Computed values

[rVV10] potassium hexafluoroplatinate(IV) (K2PtF6) (space group P-3m1), oxygen atom occupying a fluorine lattice site, doped with 8.33% oxygen: net magnetic moment of the simulation cell (spin only) = 1 μ_B, maximum local spin moment = 0.518 μ_B
[DFT-PBE] Cs1 I3 Tl1 (space group Pm-3m): density of states within about 0.4 eV of the Fermi energy = 0.262 states/eV per atom
[MACE-MPA-0 (machine-learned potential)] wurtzite indium nitride: volume = 16.2 A^3/atom [lab value: volume = 15.39 Å³/atom (diffraction)]
[DFT-PBEsol] SnPb2Mg3Se6 (space group C2/m) (remark: doubtful: it includes the strain energy of another functional's geometry): mixing energy relative to PbMgSe2 and SnMgSe2 in the R-3m structure = 0.640 meV atom⁻¹
[DFT-PBEsol] As1 Li1 Rh2 (space group Fm-3m), silver atom occupying a rhodium lattice site, substitution level 1/16: substitution energy E_sub = 1.89 eV
[rVV10] Ge2 Sb1 Sc1 Te5 (space group P3m1), gallium atom occupying a germanium lattice site (site 1 of 2), substitution level 1/8: substitution energy E_sub = -0.14 eV
[PET-OMat-S+D3(BJ) (machine-learned potential)] ordered Sc0.6Al0.4N (space group R-3m), neutral vacant nitrogen site (site 1 of 3), supercell size: 40 atoms, reference: pure elements: E_form = 4.01 eV
[DFT-PBEsol] Co1 Cu2 Ni2 (space group I4/mmm): theoretical E_gap = 0.00 eV
[WC] ordered Mg0.75Cd0.125Zn0.125O (space group P2/m), neutral hydrogen at an interstitial site, supercell size: 32 atoms, reference: pure elements (remark: doubtful: it includes the strain energy of another functional's geometry): E_form = 2.35 eV
[PET-OMat-S (machine-learned potential)] Al2AsBi (space group R3m), (11-20) surface, 8.6 Å film: surface energy = 0.39 J/m²
[DFT (r2SCAN)] Pb3Sn2S5 (space group C2/m), (010) surface, 5.8 Å film: ionisation energy = 4.54 eV
[DFT (LDA)] indium antimonide (InSb), (100)-oriented film, thickness ≈ 12 Å: theoretical E_gap = 0.00 eV